In the lab, NiFe (P4/mmm) shows a volume of 11.49 Å³/atom (diffraction). When rhombohedral NiFe (space group R$\bar{3}$m) is calculated with EAM (force field), the volume per atom is 10.6 Å^3/atom.

We ran DFT (PBEsol) on rhombohedral Mg$_{2}$TiGeO$_{6}$ (space group R3) ((0001)-plane biaxial strain: +2.4%) and found that its volume per atom is 10.3 Å^3/atom.

We ran MACE-MPA-0 (machine-learned potential) on tetragonal TiV (space group I4$_{1}$/amd) and found that its volume per atom is 14.9 Å^3/atom.

As measured, PbO2 (P42/mnm) has a volume of 13.87 Å³/atom (diffraction). We ran WC on beta-lead(IV) oxide and found that its volume per atom is 14.8 Å^3/atom.

When rhombohedral In$_{3}$GaO$_{6}$ (space group R3) is calculated with DFT (PBE), the volume per atom is 12.4 Å^3/atom.

When monoclinic Hf$_{2}$Ti$_{3}$N$_{5}$ (space group C2/m) is calculated with WC, the volume per atom is 10.3 Å^3/atom.

When orthorhombic Co$_{3}$NiSi$_{8}$ (space group Cmmm) (at 8 GPa) is calculated with DFT (PBE), the volume per atom is 12.4 Å^3/atom.

In experiments on unstrained SiO2 (P6222), the volume is 13.23 Å³/atom (diffraction). We ran non-SCC DFTB (tight binding) on high quartz (silicon dioxide) (ε_[1$\bar{1}$00] = -1.5%, uniaxial) and found that its volume per atom is 12.9 Å^3/atom.

When MgZnO2 (space group Cm) (Cm order with 50% unlike pairs) is calculated with DFT (PBE), the volume per atom is 12.3 Å^3/atom.

We ran DFT (PBEsol) on Sr2CrReO6 (space group Fm-3m) (-2.4% biaxial strain in the (111) plane) (remark: doubtful) and found that its volume per atom is 11.4 Å^3/atom.

When orthorhombic WMoO$_{5}$ (space group Amm2) ((100)-plane biaxial strain: -1.5%) is calculated with MACE-MPA-0 (machine-learned potential), the volume per atom is 13.9 Å^3/atom.

We ran WC on Zn3S2Se (space group P63mc) and found that its volume per atom is 20.7 Å^3/atom.

Experiment gives unstrained TiAl2 (Cmmm) a volume of 16.09 Å³/atom (diffraction). When TiAl2 (space group Cmmm) (-2.4% uniaxial strain along [100]) is calculated with DFT (PBE), the volume per atom is 15.8 Å^3/atom.

Measurements on TeO2 (P41212) find a volume of 14.70 Å³/atom (diffraction). When TeO2 (space group Pmc21) is calculated with PBE+D3, the volume per atom is 15.9 Å^3/atom.

When tetragonal ScInN$_{2}$ (space group P4/mmm) is calculated with LAK, the volume per atom is 12.4 Å^3/atom.

We ran revTPSS on rhombohedral PtGeSTe (space group R3m) and found that its volume per atom is 19.8 Å^3/atom.

When rhombohedral PbSi$_{7}$ (space group R3m) is calculated with GFN1-xTB (tight binding), the volume per atom is 24.1 Å^3/atom.

We ran DFT (PBE) on Ti2V2Si3Ge (space group Pm) (-1.2% uniaxial strain along [100]) and found that its volume per atom is 14.3 Å^3/atom.

We ran GFN1-xTB (tight binding) on CuAu-ordered InGaP$_{2}$ ((001)-plane biaxial strain: +2%) and found that its volume per atom is 24.5 Å^3/atom.

When rhombohedral NiMn$_{2}$SnO$_{6}$ (space group R3) ((0001)-plane biaxial strain: +3%) is calculated with MACE-MPA-0 (machine-learned potential), the volume per atom is 11.4 Å^3/atom.

We ran DFT (r2SCAN) on tetragonal K$_{3}$TaO$_{8}$ (space group I$\bar{4}$2m) and found that its volume per atom is 15.0 Å^3/atom.

When tetragonal La$_{2}$MnAlO$_{6}$ (space group P4/mmm) (at 8 GPa) is calculated with DFT (PBEsol), the volume per atom is 10.6 Å^3/atom.

Measurements on La3InN (Pm-3m) find a volume of 26.96 Å³/atom (diffraction). When antiperovskite La$_{3}$InN is calculated with MACE-MPA-0 (machine-learned potential), the volume per atom is 26.8 Å^3/atom.

We ran PET-OMAD-S (machine-learned potential) on Mo$_{3}$AlC$_{2}$ MAX phase ((0001)-plane biaxial strain: -2.4%) and found that its volume per atom is 11.8 Å^3/atom.

Experimentally, TiO2 (P42/mnm) has a volume of 10.41 Å³/atom (diffraction). We ran DFT (PBEsol) on orthorhombic titania (TiO$_{2}$) (space group Pnma) and found that its volume per atom is 16.6 Å^3/atom.

We ran DFT (PBEsol) on monoclinic In$_{3}$Ag$_{5}$S$_{4}$ (space group Cm) (at 1 GPa) and found that its volume per atom is 24.2 Å^3/atom.

When AlGaO3 (space group R-3) (-1.5% biaxial strain in the (0001) plane) is calculated with PET-OMat-S (machine-learned potential), the volume per atom is 9.2 Å^3/atom.

When rhombohedral SrPbCl$_{4}$ (space group R$\bar{3}$m) (ε_[11$\bar{2}$0] = +3%, uniaxial) is calculated with DFT (LDA), the volume per atom is 26.9 Å^3/atom.

When tetragonal Pb$_{5}$S$_{3}$Te$_{2}$ (space group I4/mmm) ((110)-plane biaxial strain: +1.5%) is calculated with rev-vdW-DF2, the volume per atom is 32.0 Å^3/atom.

When tetragonal CuGa$_{5}$Se$_{8}$ (space group P$\bar{4}$2m) (ε_[110] = -1.2%, uniaxial) is calculated with DFT (PBEsol), the volume per atom is 23.3 Å^3/atom.

When TaNb2WO8 (space group Cmm2) is calculated with DFT (r2SCAN), the volume per atom is 11.6 Å^3/atom.

We ran SevenNet-0 (machine-learned potential) on monoclinic PdPtGeSi (space group Pm) and found that its volume per atom is 16.0 Å^3/atom.